DFT results

Compound  Space group  System  expt.  Theory  Remark  Result
cubic K4Br3Cl  Im-3m, cubic  O substitutional on Br (OBr), substitution level 1/12  -  DFT (PBEsol)  -  substitutional energy 3.05 eV
tetragonal ZrHf3O8  P-42m, tetragonal  -  -  r2SCAN meta-GGA  -  ΔHf -3.85 eV atom⁻¹
cubic SrTiO3  Pm-3m  Nb substituting for Ti, 1 in 8  -  DFT (PBE)  -  substitutional energy 1.11 eV
trigonal tantalum mononitride (TaN)  P-3m1, trigonal  neutral Ta vacancy defect (VTa), 36-atom simulation cell  -  DFT (PBEsol)  -  density of states N(E) averaged over approximately EF ± 0.4 eV 0.309 states/eV per atom
monoclinic Ga5InTe6  Cm, monoclinic  freestanding sheet, 2 layers thick  -  HSE06 hybrid DFT  -  CBM depth below vacuum 3.45 eV
SnO2  Cmmm  Sb substituting for Sn (site 2 of 2), under +1% of biaxial strain in the (110) plane, 1 in 8  -  DFT (PBEsol)  -  substitutional energy 1.28 eV
Bi2Br2ClI3  -  freestanding sheet  -  LAK  doubtful  CBM depth below vacuum 3.85 eV
trigonal Ni2Pd  P-3m1, trigonal  (11-20) slab, film 5.2 angstroms in thickness  -  DFT (PBEsol)  -  surface energy per unit area 2.21 J/m^2
rock-salt calcium monotelluride  Fm-3m, cubic  (110) slab, film 8.9 angstroms in thickness  CaTe (Fm-3m): electron affinity = 3.53 eV (temperature dependence of conductivity and thermionic emission)  LAK  -  CBM depth below vacuum 2.57 eV
monoclinic zinc metasilicate (ZnSiO3)  C2/m, monoclinic  (001) slab, film 5.5 angstroms in thickness  -  DFT (PBEsol)  -  mean nearest-neighbor separation 1.770 angstrom; distance between the top and bottom atomic planes of the slab 4.132 angstrom; smallest interatomic separation 1.705 angstrom
tetragonal strontium pernitride (SrN2)  I4/mmm, tetragonal  neutral Sr vacancy defect (VSr), 24-atom host supercell, N-rich regime  -  r2SCAN meta-GGA  -  defect formation enthalpy ΔHf 1.02 eV
MgCd  Amm2  -  -  DFT (PBE)  -  density of states N(E) averaged over approximately EF ± 0.4 eV 0.275 states/eV per atom
B2 NiAl  Pm-3m  neutral B interstitial, 32-atom cell  -  DFT (PBEsol)  -  density of states N(E) averaged over approximately EF ± 0.4 eV 0.402 states/eV per atom
trigonal InGe14Si3  P3, trigonal  dopants far apart  -  r2SCAN meta-GGA  doubtful: the cell, or its vacuum, may be too small for this result  E(pair) − E(isolated defects) 0.137 eV
monoclinic Ti2SnO6  C2, monoclinic  neutral Li interstitial defect (Li_i), 36-atom supercell, elemental reference states  -  DFT (PBEsol)  -  defect formation enthalpy ΔHf -1.47 eV
hexagonal cesium magnesium trichloride  P63/mmc, hexagonal  neutral Cs vacancy defect (VCs), 30-atom simulation cell  -  r2SCAN meta-GGA  -  mean radial shift ⟨Δr⟩ of the defect's first neighbours (negative if inward) 0.029 angstrom; maximum atomic displacement in the host lattice 0.047 angstrom